ScInSe3 (P21/m) / GGA-PBEsol / theoretical band gap: 1.02 eV
Ba2HfS2Se2 (I4/mmm, No. 139), +1.2% (001) biaxial strain / HSE / lowest optical phonon at the zone centre (negative if imaginary): 54.40 cm⁻¹
Ga3AlPAs3 (P3m1), +2% biaxial strain in the (0001) plane, other dimensions held / r²SCAN / lowest optical phonon at the zone centre (negative if imaginary): 53.58 cm⁻¹
LiRh2Zr (P4/mmm, No. 123) / HSE / volume: 14.8 Å³ per atom
Cu2In (C2/c), +1.2% biaxial strain in the (010) plane / GGA-PBEsol (remark: without LO-TO splitting) / highest zone-center phonon: 204 cm⁻¹
Mg3Ti2 (R-3m, No. 166) / PBEsol+DMFT / largest lasting moment of a d shell in the paramagnet: 0.186 μB / largest instantaneous moment of a d shell: 1.720 μB / mass enhancement of the quasiparticles: 1.180
FO4Rb3S (P-43m, No. 215) / GGA-PBEsol (remark: without LO-TO splitting) / highest zone-center phonon: 1048 cm⁻¹
Ge2HfLa2Zr (C2/m, No. 12) / HSE / volume: 25.5 Å³ per atom
AgMgPtZr (F-43m, No. 216) / r²SCAN / density: 9.662 g/cm³ / mean distance to the nearest neighbour: 2.858 Å / lattice constant a: 6.601 Å / mean distance from the Pt site to its 8 nearest neighbours: 2.858 Å
CrSi2 (Fddd) / AM05 / bulk modulus: 219 GPa; vs experimental value: CrSi2 (P6222): bulk modulus 172 GPa (single crystal)
Ag3Sc2Zr (P4/mmm, No. 123) / GGA-PBEsol / volume: 19.3 Å³ per atom
cubic diamond (C), +2.4% (110) biaxial strain / r²SCAN (remark: without LO-TO splitting) / highest zone-center phonon: 1305 cm⁻¹; vs experimental value: unstrained C (diamond, Fd-3m): highest zone-centre phonon 1332 cm⁻¹ (single crystal, Raman)